Calculations on orthorhombic Mg₄Te₃Se in #25 with DD-r2SCANH with spin-orbit coupling yield a calculated energy band gap of 3.50 eV.

With r2SCAN+U, we obtain for the triplite Mn₂(PO₄)F(100) surface a specific surface energy of 0.75 J m⁻².

With DFT (r2SCAN), we obtain for trigonal Li₂Ni₃Zn₄ in #164 a phonon-limited resistivity along the most conductive direction at 300 K of 7.40 micro-ohm cm.

With Boltzmann equation in the hybrid HSE06, we obtain for trigonal Mg₃BiSb in #156 a phonon ⟨Γ/ω⟩ at 300 K (HSE06, BTE) of 10.90 %.

Calculations on monoclinic Sb₂AsSe₂ in #12 with G0W0 from r2SCAN (with r2SCAN's spin-orbit coupling added) yield a calculated min. direct gap (G0W0, incl. SOC) of 0.51 eV and a calculated offset of the smallest direct gap above the band gap in G0W0 with SOC of 0.15 eV.

Calculations on triclinic BiNbO₄ with hybrid DFT (HSE06) yield a total magnetic moment per atom of 0.00 μ_B/atom.

Calculations on tetragonal Ti₃BiTe in #129 (gap: HSE06, wavelength: 365, period: 100, width: 30, height: 150) with Meep, on r2SCAN yield a wire-grid PER at 365 nm of 31.4 dB and a wire grid polarizer transmission (365 nm) of 65 %.

With r2SCAN+rVV10, we obtain for ScTeSe in Cmcm a resistivity × mean free path (ρλ) of 34.6 10⁻¹⁶ Ω m², a ρ0λ along the optimal transport axis of 13.8 10⁻¹⁶ Ω m², a ρ0λ along the worst transport axis of 150.5 10⁻¹⁶ Ω m² and a spin polarization P of the electric current (P < 0 for minority spin) of 0.00 %.

With DFT (r2SCAN), we obtain for CaYSi2 in Amm2 a second-highest principal plasma energy divided by the highest of 0.52, a fraction of incident solar radiation absorbed by a flat surface of 55 %, a quasi-static Q_LSPR (−ε1/ε2) at 1064 nm of 0.09, a reflectivity at 1064 nm of 52 % and a difference in %R between polarizations (λ = 1064 nm) of 22 points.

With Boltzmann equation in the hybrid HSE06, we obtain for alpha-Ca₂SiO₄ in #164 a relative coherence contribution to the lattice thermal conductivity at 300 K (HSE06) of 10.02 %, a κph anisotropy ratio (max/min, 300 K, HSE06-BTE) of 2.21, a lattice contribution to the thermal conductivity at 300 K, minimized over direction (Boltzmann equation, HSE06 hybrid functional) of 2.79 W/m-K, a mean relative phonon linewidth at 300 K (HSE06) of 2.2 % and an average lattice thermal conductivity at 300 K from the Boltzmann transport equation (HSE06) of 3.91 W/m-K.

With DFT (r2SCAN), we obtain for orthorhombic Ag₂ZnIn₂S₅ in #20 a bulk elastic modulus of 63 GPa.

Calculations on rhombohedral Sr₂RhGe in #160 with optB86b-vdW yield a total magnetic moment per atom of 0.00 μ_B/atom.

With DD-RSH-CAM with spin-orbit coupling, we obtain for hexagonal BaSn₃O₄ in #190 a calculated energy band gap of 2.97 eV.

Calculations on monoclinic Pb(SeO₃)₂ in #14 with hybrid DFT (HSE06) yield a calculated energy band gap of 2.81 eV.

With HSEsol, we obtain for K2CuNbS4 in Fddd a total magnetic moment per atom of 0.00 μ_B/atom.

With DFT (r2SCAN), we obtain for trigonal Bi₂Sn₂Te₅ in #164 a density ρ of 6.88 g/cc, a decomposition energy ΔEd (compound minus competing phases) of 2 meV atom⁻¹ and a crystal binding energy relative to isolated atoms of 2.76 eV per atom.

With DFT (r2SCAN), we obtain for tetragonal Y₅AlS₄ in #87 a formation enthalpy of -1.88 eV per atom.

Calculations on Zn3Sn2O7 in Cmc21 with hybrid DFT (HSE06) yield a calculated Eg (direct) of 3.02 eV, a calculated Eg (with SOC) of 3.02 eV, a density ρ of 6.81 g/cc and a decomposition energy ΔEd (compound minus competing phases) of 67 meV atom⁻¹.

With r2SCAN+D4, we obtain for beta-GeSe2 in P21/c a density ρ of 4.27 g/cc and a decomposition energy ΔEd (compound minus competing phases) of 6 meV atom⁻¹. Experiment gives GeSe2 (P21/c) a density of 4.39 g/cm³ (layered, α-GeS2 type).

With r2SCAN+rVV10, we obtain for Ba2In2O5 in Ima2 a mean atomic volume of 16.8 Å³ per atom. Measurements on it find a volume of 16.97 Å³/atom (diffraction).

With DFT (r2SCAN), we obtain for orthorhombic SrCa₃O₄ in #65 (temperature: 600) a lattice contribution to the c-axis thermal conductivity at 600 K from Boltzmann transport theory at the r2SCAN level of 4.80 W/m-K.

Calculations on Ti4CoBi2 in I4/mcm with r2SCAN, for the best-conducting or the mean polarisation (remark: above a zero of ε1 at 0.30 eV that is too damped to count) yield a ħω_p of the lowest plasmon (most conductive polarisation or polarisation average) of 16.87 eV.

With r2SCAN+rVV10, we obtain for rhombohedral CsHoTe₂ in #166 (remark: 4f moments left out) a total magnetic moment per atom of 0.00 μ_B/atom.

With r2SCAN+rVV10, we obtain for zinc-blende CdS in F-43m a maximum acousto-optic figure of merit M2 for longitudinal waves of 8.02 10⁻¹⁵ s³/kg, a largest Brillouin scattering figure of merit n⁷p²/ρv of 58.8 10⁻⁹ m² s/kg, a dn_avg/dP of -2.06 10⁻³ per GPa and a max. stress optical coefficient (SOC) of 38.02 per TPa.

Calculations on SrRh3As2 in C2/m with G0W0 from r2SCAN yield a G0W0 quasiparticle lifetime of electrons 2 eV above the Fermi level of 6.2 fs, a λ_IMFP of electrons at an energy of 2 eV (G0W0) of 2.28 nm, a λ_IMFP of electrons at an energy of 5 eV (G0W0) of 0.9 nm, a τh at 2 eV (G₀W₀) of 3.9 fs and an inelastic scattering length of holes at 2 eV in the G0W0 approximation of 0.5 nm.

Calculations on YCu2Ge2 in I4/mmm with r2SCAN, from the optical spectrum yield a free-carrier plasma frequency ωp of 4.78 eV.

With DFT (r2SCAN), we obtain for Rb4HfO4 in P21/c a formation enthalpy of -2.23 eV per atom.

Calculations on tetragonal NiGaCrO₄ in #91 with r2SCAN+U yield a mean atomic volume of 10.1 Å³ per atom.

With DFT (r2SCAN), we obtain for orthorhombic Y₄Ga₂O in #64 a mean atomic volume of 23.1 Å³ per atom.

Calculations on cubic Sr₃SbBr₃ in #221 with r2SCAN+rVV10 yield a lattice thermal conductivity along the most conductive direction at 300 K (BTE, r2SCAN) of 1.99 W/m-K.

With r2SCAN+rVV10, we obtain for tetragonal RbNaO in #129 a density ρ of 3.96 g/cc, a decomposition energy ΔEd (compound minus competing phases) of -17 meV atom⁻¹ and a crystal binding energy relative to isolated atoms of 2.87 eV per atom.

With DFT (r2SCAN), we obtain for rhombohedral KPt₂Se₃ in #166 a density ρ of 7.16 g/cc, a decomposition energy ΔEd (compound minus competing phases) of -58 meV atom⁻¹ and a crystal binding energy relative to isolated atoms of 4.05 eV per atom.